DFT results

La2GeMoO8 (I-4), +0.8% biaxial strain in the (001) plane by r2SCAN+SOC → E(ε) − E(0) 1.243 meV/atom, average in-plane stress (tensile positive) 1.807 GPa
tetragonal As₂Mg₄PRb (P4/mmm, tetragonal) by GW (G0W0 from HSE06) → computed band gap 2.2 eV
tetragonal La₂Mg₂Pd (I4/mmm, tetragonal), +1.5% isotropic strain within the (001) plane by r2SCAN → lowest optical-branch frequency at the BZ center (negative for an imaginary mode) 48.73 cm-1
In7N3Sb4 (R3), at 6 GPa by optB86b-vdW → mean density of states in a window of roughly ±0.4 eV centred on EF 0.195 states/eV per atom
Li2TiCl6 (R-3) by r2SCAN+D3(BJ) → orientationally averaged effective hole mass (harmonic average) 1.352 mₑ
orthorhombic ordered Sn₀.₅Si₀.₅O₂ (Cmmm, orthorhombic), +2% isotropic strain within the (010) plane by OFR2 → E(ε) − E(0) 17.18 meV/atom, average in-plane stress (tensile positive) 13.22 GPa
monoclinic O₆Sb₂Sn (C2/c, monoclinic) by HISS+SOC → average volume per atom 12 Å3/atom
Ca4PBiBrCl (P2/m) by LDA (remark: doubtful: the cell and its end members may not have kept one structure) → energy relative to the composition-weighted average of Ca₄PBiBr₂ and Ca₄PBiCl₂ in their P2/m forms 12.79 meV/atom
LiAuH2 (R-3m) by optB88-vdW → lowest optical-branch frequency at the BZ center (negative for an imaginary mode) 231.8 cm-1
CaPbF6 (Fm-3m), at 2 GPa by PBEsol → lowest optical-branch frequency at the BZ center (negative for an imaginary mode) -58.84 cm-1, ε∞ (isotropic average) 2.092, isotropically averaged refractive index n(λ → ∞) 1.446, birefringence Δn (ne − no) 0.000
cubic Ca₂GaZn (Fm3̄m, cubic) by WC → lowest optical-branch frequency at the BZ center (negative for an imaginary mode) 81.85 cm-1
GdGa3O6 (R3), -2.4% uniaxial strain along [0001] by PET-OMat-S (machine-learned potential) → lowest optical-branch frequency at the BZ center (negative for an imaginary mode) 121.3 cm-1
trigonal S₅SeSn₂Zr (P3m1, trigonal) by vdW-DF3-opt2 → formation energy per atom -0.9 eV per atom
hexagonal Mo₃NbSe₈ (P6̄m2, hexagonal) by HSE06+D3(BJ) → elastic stiffness constant C33 87.14 GPa, elastic stiffness constant C44 27.57 GPa, polycrystalline Poisson's ratio ν (Hill average) 0.209
monoclinic Al₂CuISe₃ (Cm, monoclinic), P = 8 GPa by HSE06 → computed band gap 2.4 eV
GeS (P3m1) by TASK → computed band gap 0.9 eV [measured: GeS (Pnma): band gap 1.8 eV (300 K)]
tetragonal ordered Ba₀.₅Sr₀.₅SnN₂ (I4̄, tetragonal), uniaxial strain ∥ [110]: +0.5% by PBEsol → E(ε) − E(0) 0.040 meV/atom, σ_uniaxial (tensile > 0) 0.149 GPa
NbRu2Al (Fm-3m), +1% uniaxial strain along [111] by AM05 → average volume per atom 14 Å3/atom [measured: unstrained NbRu2Al (Fm-3m): volume 14.43 Å³/atom (diffraction)]
triclinic As₃B₂K₆P (P1, triclinic) by BEEF-vdW → orientationally averaged effective hole mass (harmonic average) 1.079 mₑ, energy relative to the composition-weighted average of K₃BP₂ and K₃BAs₂ in their C2/c forms 0.481 meV/atom
rhombohedral ordered Mg₀.₄Zn₀.₆O (R3m, rhombohedral) by r2SCAN+D3(BJ) (remark: doubtful: it includes the strain energy of another functional's geometry) → formation energy per atom -2.1 eV per atom
orthorhombic ordered Rb₀.₅K₀.₅Sr₀.₇₅Ca₀.₂₅Bi (Fmm2, orthorhombic) by r2SCAN+D3(BJ) → formation energy per atom -0.9 eV per atom
hexagonal PtSi₂Y₃Zn₃ (P6̄2m, hexagonal) by PBEsol → lowest optical-branch frequency at the BZ center (negative for an imaginary mode) 99.88 cm-1, phonon-limited basal-plane resistivity at 300 K 40.07 μΩ·cm, c-axis electron-phonon resistivity at 300 K 50.10 μΩ·cm, λep 0.341, electron mean free path at 300 K 5.457 nm
tetragonal Ba₂CrNbOS₅ (I4mm, tetragonal) by LDA (remark: not the ground state; doubtful: it includes the strain energy of another functional's geometry) → energy relative to the composition-weighted average of Ba₂CrNbO₆ and Ba₂CrNbS₆ in their Fm3̄m forms 47.51 meV/atom
orthorhombic CsCuSe (Cmcm, orthorhombic), uniaxial strain ∥ [100]: -1.2% by HSE06 → computed band gap 2.8 eV